Simulation summary

Crystal; Space group; Case; Method; Remark; V/N [Å3/atom]; lab value
CoHf2NiSi4; Pm; -; DFT (PBEsol); -; 14; -
MnSn2; I4/mcm; (110) in-plane biaxial strain of -1.2%; PET-OMat-S (machine-learned potential); -; 19; unstrained MnSn2 (I4/mcm): volume = 20.13 Å³/atom (diffraction)
F4Li2Mg; Cmmm; -; SCAN+rVV10; -; 10; -
ScNiGa5; P4/mmm; -; mBEEF; -; 16; -
KScTe2; R-3m; -; DFT (PBEsol); -; 31; -
Hf2P4Pd4Ti; Pm; under uniaxial strain of -0.75% in the [001] direction; PET-OMat-S (machine-learned potential); -; 16; -
AgAlPtRh; F-43m; at 5 GPa; DFT (PBEsol); -; 15; -
AuSn; P4/mmm; -; PET-MAD-S 1.6 (machine-learned potential); doubtful; 22; AuSn (P63/mmc): volume = 22.35 Å³/atom (diffraction)
ZrSiO4; Pmmm; -; DFT (PBEsol); -; 11; ZrSiO4 (I41/amd): volume = 10.93 Å³/atom (diffraction)
LuMn2Sn2; I4/mmm; (100) in-plane biaxial strain of -3%; HISS; not the ground state; 23; -
AlSiTa; P3_112; -; r2SCAN meta-GGA; -; 15; -
Cu3PbS2Se2; Fmm2; -; r2SCAN meta-GGA; -; 21; -
Y3Tl; Pm-3m; -1.5% biaxial strain in the (111) plane; SevenNet-0 (machine-learned potential); -; 29; -
F6GeTe; R-3; at 10 GPa; r2SCAN meta-GGA; -; 13; -
C18H10Te4; P-1; -; HSE06+D3(BJ); doubtful: the cell isn't fully relaxed; 13; -
Ge4Pd3Ru; Pm; -; r2SCAN meta-GGA; -; 16; -